First-principles data

Task: estimate the DFT (r2SCAN) result for BaPdAgBiSb (Pma2) (at 4.5 GPa).
Answer: atomic volume 25.2 Å³/atom

Task: estimate the DFT (r2SCAN) result for BeHg$_4$Te$_5$ (I$\bar{4}$) (under biaxial strain of +2.4% in the (001) plane) (remark: doubtful: the gap is so narrow that the bands may be crossed or inverted).
Answer: computed direct band gap 0.100 eV

Task: estimate the hybrid DFT (HSE06) result for MgInSnSb (P4mm) (-0.75% [001] uniaxial strain).
Answer: computed electronic band gap 0.00 eV

Q: What does SevenNet-0 (machine-learned potential) give for MgCo$_2$Si (Fm$\bar{3}$m)?
A: The atomic volume is 11.6 Å³/atom.

Q: What does hybrid DFT (HSE06) give for cubic WO$_3$ (at a pressure of 10 GPa) (remark: doubtful)?
A: The m$_h$* (harmonic average over directions) is 1.536 m_e.

Task: estimate the hybrid DFT (HSE06) result for Al5N3Sb2 (I4/mmm) (remark: doubtful: it includes the strain energy of another functional's geometry).
Answer: formation energy from the elements -0.40 eV/atom

Task: estimate the hybrid DFT (HSE06) result for MnN$_2$Se$_2$ (C2/m) (parallel spins).
Answer: magnetic moment per atom 0.63 μB/atom

Q: What does DFT (r2SCAN) give for Zn$_6$Se$_5$Te (P$\bar{3}$m1)?
A: The density ρ is 6.470 g/cc, the average distance from each atom to its closest neighbor is 2.649 Å, the cell length a is 3.793 Å, the unit-cell parameter c is 18.85 Å and the mean bond length between the Zn site and its 6 nearest neighbours is 2.697 Å.

Q: What does DFT (LDA) give for LuCo (Cmcm) (remark: doubtful: it includes the strain energy of another functional's geometry)?
A: The formation energy from the elements is -0.27 eV/atom.

Q: What does DFT-PBEsol give for SrBiFeNbO$_6$ (R3) (remark: doubtful: the cell is unstable against strain in DFT)?
A: The polycrystalline shear modulus in the Voigt-Reuss-Hill approximation is 45.10 GPa, the Young's modulus E in the Hill approximation is 118.5 GPa, the elastic stiffness constant C$_{11}$ is 178.4 GPa, the elastic stiffness constant C$_{12}$ is 89.38 GPa, the elastic stiffness constant C$_{13}$ is 74.90 GPa and the elastic stiffness constant C$_{33}$ is 136.3 GPa.

Q: What does HSE06+D3 give for SiSe$_2$ (Ibam) (under uniaxial strain of +1.5% in the [100] direction, other dimensions fixed)?
A: The average distance from each atom to its closest neighbor is 2.275 Å, the minimum first-shell distance around Si is 2.275 Å and the longest Si–neighbour distance in the first coordination sphere is 2.275 Å.

Q: What does DFT-PBEsol give for Sr$_3$PbH$_2$ (Cmcm) (remark: doubtful: the gap is so narrow that the bands may be crossed or inverted)?
A: The computed electronic band gap is 0.05 eV.

Task: estimate the MS2 result for AuTlI$_4$ (C2/m) (at a pressure of 0.5 GPa).
Answer: computed direct band gap 0.764 eV

Q: What does HSE06+BSE give for LiCa$_2$AgCl$_6$ (R3) (at a pressure of 0.5 GPa)?
A: The binding energy of the lowest Q = 0 exciton is 1.379 eV, the E$_X$ (lowest bright state) is 4.566 eV, the reflectivity at 589 nm is 9.118 % and the refractive index n (λ = 589 nm) is 1.865.

Task: estimate the hybrid DFT (HSE06) result for Y4Rh3Pt (P4/mmm) (remark: doubtful: it includes the strain energy of another functional's geometry).
Answer: formation energy from the elements -1.13 eV/atom

Q: What does DFT (r2SCAN) give for K$_4$Na$_2$SbBi (P$\bar{6}$m2)?
A: The electron effective mass m* is 0.13 m_e.

Task: estimate the DFT (LDA) result for Ir$_3$Si$_2$ (P$\bar{3}$m1).
Answer: atomic volume 13.9 Å³/atom

Q: What does DFT-PBEsol give for RhCo$_4$Ga$_5$ (P4/mmm) (+1% [001] uniaxial strain)?
A: The computed electronic band gap is 0.00 eV.

Q: What does r²SCAN+D4 give for CO$_2$ (P4$_2$/mnm) (P42/mnm symmetry prior to optimization)?
A: The structural energy difference relative to the Pa$\bar{3}$ form is 8.78 meV atom⁻¹.

Task: estimate the MGGAC result for C$_8$H$_6$Se$_2$ (P2$_1$/c) (at a pressure of 4 GPa) (remark: doubtful).
Answer: electron effective mass m* 1.61 m_e

Task: estimate the DFT-PBEsol result for Hf2Ta3N4 (P-3m1).
Answer: atomic volume 11.8 Å³/atom

Q: What does DFT-PBEsol give for TiNi$_2$Ga (P4/mmm)?
A: The DOS within ~0.2 eV of E$_F$ is 0.795 states/eV per atom and the mean Fermi speed is 2.678 10⁵ m/s.

Task: estimate the DFT-PBEsol result for MoPd (Pmma) (under biaxial strain of +1.5% in the (100) plane).
Answer: atomic volume 15.0 Å³/atom

Q: What does PET-OMat-S (machine-learned potential) give for Pb$_4$MgSe$_3$Te$_2$ (R$\bar{3}$m)?
A: The polycrystalline shear modulus in the Voigt-Reuss-Hill approximation is 20.71 GPa, the Young's modulus E in the Hill approximation is 53.73 GPa, the elastic stiffness constant C$_{11}$ is 64.28 GPa, the elastic stiffness constant C$_{12}$ is 30.65 GPa, the elastic stiffness constant C$_{13}$ is 34.42 GPa and the elastic stiffness constant C$_{33}$ is 70.09 GPa.

In experiments on unstrained SiO2 (P42/mnm), the optical gap is 8.75 eV (single crystal, 290 K, optical absorption threshold).
Task: estimate the hybrid DFT (HSE06) result for SiO$_2$ (P2$_1$/c) (under biaxial strain of -3% in the (001) plane).
Answer: computed direct band gap 7.600 eV

Task: estimate the DFT (r2SCAN) result for Ba$_2$AgIn$_4$Al$_3$ (P$\bar{4}$m2) (remark: doubtful).
Answer: DOS within ~0.2 eV of E$_F$ 0.342 states/eV per atom

Q: What does DFT-PBEsol give for Co5Al7 (Amm2)?
A: The density ρ is 5.357 g/cc, the average distance from each atom to its closest neighbor is 2.425 Å, the cell length a is 3.588 Å, the cell length b is 5.329 Å, the unit-cell parameter c is 15.68 Å and the mean bond length between the Co site and its 12 nearest neighbours is 2.579 Å.

Q: What does DFT-PBEsol give for LaTlSeTe (R3m)?
A: The min. optical phonon freq. at Γ (imag. as negative) is 45.61 cm-1, the relative permittivity ε$_r$ (electronic contribution, averaged over directions) is 9.120 and the long-wavelength refractive index n$_∞$ averaged over polarisation directions is 3.020.

In experiments on In2O3 (cubic, Ia-3), the band gap is 2.8 eV (direct).
Q: What does evGW0@r²SCAN give for In2O3 (Cmcm)?
A: The computed electronic band gap is 1.56 eV.

Q: What does DFT-PBEsol give for La$_2$BiSbO$_4$Te$_2$ (Amm2)?
A: The bulk modulus B$_0$ is 73 GPa.

Q: What does PET-OMat-S (machine-learned potential) give for Ti$_3$VRh$_4$ (I4/mmm)?
A: The formation energy from the elements is -0.62 eV/atom.

Q: What does DFT (r2SCAN) give for NbCo$_4$Ti$_5$ (P4/mmm) (at a pressure of 6 GPa)?
A: The cell length a is 2.951 Å, the unit-cell parameter c is 15.71 Å, the density ρ is 6.893 g/cc, the average distance from each atom to its closest neighbor is 2.585 Å, the minimum first-shell distance around Nb is 2.849 Å and the longest Nb–neighbour distance in the first coordination sphere is 2.951 Å.